HSE06+D3 predicts that BSe (boron monoselenide) (#164) has a calculated direct gap Eg,dir of 4.166 eV and a hole effective mass mh* harmonically averaged over directions of 0.626 m₀.
SevenNet-l3i5+D3(BJ) (machine-learned potential) gives Br at the Te position (site 1 of 3) in ordered GaTe₀.₃₇₅Se₀.₅S₀.₁₂₅ (#1) (1 in 6) a substitutional energy of -0.5 eV.
HSE06 predicts that a neutral vacant Pd site (site 3 of 4) in PtPd₉Au₂ (#123) (24-atom cell, from the pure elements) (remark: doubtful: it includes the strain energy of another functional's geometry) has a formation energy of 1.1 eV.
r²SCAN gives Mo at the Ga position in chalcopyrite copper gallium diselenide (25% Mo) a total spin moment ms of the cell of 1.009 Bohr magnetons and a maximum local spin moment of 0.859 Bohr magnetons.
PBEsol gives In₅GaN₃PAs₂ (#8) a formation energy from the elements of 0.0 eV/atom.
r²SCAN gives a neutral vacant Hf site in MgHfTi₂C (#123) (30-atom cell, from the pure elements) a formation energy of 3.7 eV.
HSE06+D3(BJ) gives a neutral Se vacancy (site 3 of 3) in HfSeTe (Cm) (27-atom cell, from the pure elements) (remark: doubtful: it includes the strain energy of another functional's geometry) a formation energy of 4.5 eV.
HSE06+D3 gives TiP₂O₆F₂ (#164) a lattice parameter a of 5.217 Å, a c-axis length of 6.023 Å, a ρ of 2.852 g/cm3, a mean nearest-neighbor separation of 1.546 Å and a mean layer spacing of 6.023 Å.
LDA predicts that Se at the P position (site 1 of 2) in Ga₃PAsSb (#156) (1 in 8) (remark: doubtful: it includes the strain energy of another functional's geometry) has a substitutional energy of 0.1 eV.
rVV10 gives Rb₂PdCl₃I (#38) (remark: doubtful: it includes the strain energy of another functional's geometry) a formation energy from the elements of -1.5 eV/atom.
rVV10 gives a neutral Sb-on-Te antisite (site 3 of 8) in Bi2Sb4SeTe8 (P3m1) (45-atom cell, from the pure elements) a formation energy of 0.9 eV.
LDA predicts that a (0 1 0) slab of Cd₂HgO₃ (#44) (16.2 Å film) has a VBM depth below vacuum of 5.9 eV.
vdW-DF2 gives neutral antisite Ta on the Ge sublattice (site 1 of 2) in TaTi₃Si₂Ge₂ (#25) (32-atom cell) a D(E) averaged from about 0.4 eV below to about 0.4 eV above EF of 0.657 states/eV per atom.
Experimentally, Na2In2GeSe6 (Cc) has a band gap of 2.47 eV (powder, UV-vis-NIR diffuse reflectance). DD-RSH-CAM gives Na2In2GeSe6 (Cc) a calculated widest DOS gap near the Fermi level EF of 2.947 eV and a calculated E_LUMO − E_HOMO of 2.947 eV.
PBEsol gives a (0 1 0) slab of KCN (potassium cyanide) (#9) (8.7 Å film) a VBM depth below vacuum of 6.1 eV.
r²SCAN predicts that a (112̄0) slab of GaAl₂BP₄ (#156) (9.2 Å film) has a CBM depth below vacuum of 4.0 eV.
LDA predicts that Pt at the Ni position (next to 12 Ni) in Ni₇Zn (#225) (1 in 28) (remark: doubtful) has a total spin moment ms of the cell of 11.09 Bohr magnetons.
PBEsol predicts that a (101)-oriented film of Sr₂Ag (about 10 Å thick, with In for the outermost Sr) has a mean nearest-neighbor separation of 3.038 Å, a vertical distance between the top and bottom atoms of 7.136 Å and a distance from a substituent to the closest unsubstituted atom of the slab of 2.797 Å.
r²SCAN predicts that La8SbAs4S3 (R-3m) has a mean atomic volume of 29 Å^3/atom.
r²SCAN gives Hg substituting for Cd in Y2CdGe2 (P4/mbm) (1 in 6) a lattice parameter a of 7.312 Å, a c-axis length of 4.184 Å, a mean distance between the dopant and its 4 nearest neighbours of 2.948 Å and a lattice volume change on a per-atom basis of 0.004 %.
vdW-DF-cx gives La substituting for Ti (site 3 of 3) in Ba2Ti6O13 (C2/m) (1 in 12) (remark: doubtful: it includes the strain energy of another functional's geometry) a substitutional energy of 0.5 eV.
WC gives a neutral vacant Mo site (next to 4 Mo and 4 Ta) in Ta₂Mo₃ (#166) (35-atom cell, Ta-rich) (remark: doubtful: it includes the strain energy of another functional's geometry) a formation energy of 4.1 eV.
LDA gives Li₂Pb₂S₃ (#12) (remark: doubtful: it relaxed to a cell whose proportions differ from the given one's by over 8%) a formation energy from the elements of -1.0 eV/atom.
HSE06 predicts that the (001) surface of Mg2CuAs2O8 (P-1) (6.2 Å film) has a VBM depth below vacuum of 9.0 eV.